DFT results

Calculations on the (100) surface plane of Mg5CdO6 in C2/m (4.6 Å film) with r²SCAN yield an ionization potential (IP) of 3.78 eV.
Calculations on the (010) surface plane of ordered Cs0.5Rb0.5LuSe2 in C2/m (10.4 Å film) with GGA-PBE yield an ionization potential (IP) of 4.04 eV.
Calculations on an isolated sheet of PbSe with HSE06@PBE yield an ionization potential (IP) of 4.79 eV.
With DFT-LDA, we obtain for the (100) surface plane of SnSi2C3 in Imm2 (6.5 Å film) an ionization potential (IP) of 5.26 eV.
With HSE06@PBE, we obtain for an isolated sheet of SnPtS2Se2 in C2/m (1 layer) an ionization potential (IP) of 5.94 eV.
With DFT-LDA, we obtain for an isolated sheet of Sb2Se3 in Pnma (1 layer) an ionization potential (IP) of 5.41 eV. Measurements on Sb2Se3 (orthorhombic, Pbnm setting, Pnma) find an ionisation energy of 5.13 eV ((100) face, XPS valence band edge and secondary electron cut-off).
With PBE+D3(BJ), we obtain for an isolated sheet of ordered In0.5Ga0.5S in R3m (2 layers) (remark: doubtful) an ionization potential (IP) of 5.78 eV.
With HSE, we obtain for the (11-20) surface plane of BaSrCuO2Br in R3m (8.2 Å film) an ionization potential (IP) of 4.17 eV.
Calculations on the (110) surface of Mg2Si in Fm-3m (9.0 Å film) with r²SCAN yield an ionization potential (IP) of 3.98 eV.
With r2SCAN+D3(BJ), we obtain for a slab model of the (11-20) surface of ordered GaP0.5Sb0.5 (about 8 Å thick, with Bi for the outermost Sb) an ionization potential (IP) of 4.86 eV.
Calculations on an isolated sheet of SnScSbTe4 with GGA-PBEsol yield an ionization potential (IP) of 5.11 eV.
With GGA-PBEsol, we obtain for the (10-10) surface plane of GaN (5.5 Å film) an ionization potential (IP) of 5.79 eV. In the lab, GaN (P63mc) shows an ionisation energy of 7.5 eV (p-type; sum of electron affinity and band gap).